{"formula": "Cd2SeTe4Zn3", "sg": "R3m, rhombohedral", "xc": "PET-OMAD-S+D3(BJ) (machine-learned potential)", "volume [Å³/atom]": 28}
{"formula": "AlSbSiSe", "sg": "P3m1", "xc": "rev-vdW-DF2", "volume [Å³/atom]": 27}
{"formula": "HfMgPd2", "sg": "Fm-3m, cubic", "case": "biaxially strained by +3% in the (111) plane", "xc": "AM05", "volume [Å³/atom]": 17}
{"formula": "InRh2Zn", "sg": "P4/mmm, tetragonal", "xc": "PET-OMat-S (machine-learned potential)", "volume [Å³/atom]": 15}
{"formula": "SSeTe2Zr2", "sg": "P3m1, trigonal", "case": "biaxially strained by -3% in the (0001) plane", "xc": "rVV10", "volume [Å³/atom]": 27}
{"formula": "Au2Ba2Sn", "sg": "C2/m, monoclinic", "xc": "hybrid DFT (HSE06)", "volume [Å³/atom]": 31}
{"formula": "nickel(II) telluride", "sg": "R3m, rhombohedral", "xc": "MACE-MPA-0 (machine-learned potential)", "volume [Å³/atom]": 19, "observed": "NiTe (P63/mmc): volume 18.15 Å³/atom (diffraction)"}
{"formula": "Ca2O3Sr", "sg": "P-3m1, trigonal", "xc": "PET-OMat-S (machine-learned potential)", "volume [Å³/atom]": 15}
{"formula": "KLaRbTe4Y", "sg": "P2/m, monoclinic", "case": "biaxially strained by +1.6% in the (001) plane", "xc": "SOGGA", "volume [Å³/atom]": 37}
{"formula": "Bi2LaLi3", "sg": "P-3m1, trigonal", "xc": "hybrid DFT (HSE06)", "volume [Å³/atom]": 24, "observed": "volume 24.06 Å³/atom (200 K, diffraction)"}
{"formula": "zinc sulphide", "sg": "Pmmn, orthorhombic", "xc": "PET-OMat-S (machine-learned potential)", "volume [Å³/atom]": 22, "observed": "ZnS (10-layer polytype, P63mc): volume 19.76 Å³/atom (diffraction)"}
{"formula": "magnesium boron nitride", "sg": "P4/mmm, tetragonal", "xc": "DFT (r2SCAN)", "volume [Å³/atom]": 11, "observed": "Mg3BN3 (P63/mmc): volume 12.46 Å³/atom (diffraction)"}